[HSE06@PBE] monoclinic H2CdO2: theoretical width of the largest electronic gap close to EF = 3.291 eV, theoretical occupied-unoccupied gap = 3.291 eV; vs experiment: H2CdO2 (P-3m1): band gap = 4.45 eV (nanostructure, 40 nm, optical absorption)
[DFT-PBEsol] ordered In0.5Ga0.5N [No. 156], neutral V_{N} (site 3 of 6), 36-atom cell: theoretical width of the largest electronic gap close to EF = 0.402 eV, theoretical occupied-unoccupied gap = 0.000 eV; vs experiment: In0.5Ga0.5N (alloy, wurtzite, P63mc): band gap = 1.75 eV (film, 295 K, optical absorption)
[PBE0@PBE] ordered Sn0.2Si0.8C [No. 82], neutral Sn_{C} (next to 4 Si), 40-atom cell: theoretical width of the largest electronic gap close to EF = 2.120 eV, theoretical occupied-unoccupied gap = 2.120 eV
[hybrid DFT (HSE06)] zinc-blende gallium arsenide, neutral V_{As}, 32-atom cell: theoretical width of the largest electronic gap close to EF = 1.042 eV, theoretical occupied-unoccupied gap = 0.000 eV; vs experiment: undoped GaAs (sphalerite, F-43m): band gap = 1.43 eV (at Γ)
[hybrid DFT (HSE06)] ordered W0.5Mo0.5Te2 [No. 187], neutral V_{Mo}, 24-atom cell (remark: doubtful: the step to a band edge, which was taken from another method's bands, may not hold here): theoretical width of the largest electronic gap close to EF = 0.234 eV, theoretical occupied-unoccupied gap = 0.234 eV
[DFT (r2SCAN)] CdZn2Se3 [No. 156], In_{Cd} (site 2 of 2), 1 in 6 (remark: doubtful: the moment doesn't fit the electron count, so bands are partly filled on this k-mesh): theoretical width of the largest electronic gap close to EF = 0.952 eV, theoretical occupied-unoccupied gap = 0.000 eV
[PBE0@PBE] ordered WS0.25Se1.75 [No. 156]: theoretical width of the largest electronic gap close to EF = 1.846 eV, theoretical occupied-unoccupied gap = 1.846 eV
[DFT-PBEsol] LaSO [No. 64]: theoretical width of the largest electronic gap close to EF = 1.345 eV, theoretical occupied-unoccupied gap = 1.345 eV; vs experiment: optical gap = 2.56 eV (the onset of absorption within the sulphur pairs, at an unstated temperature, by diffuse reflectance, on a powder)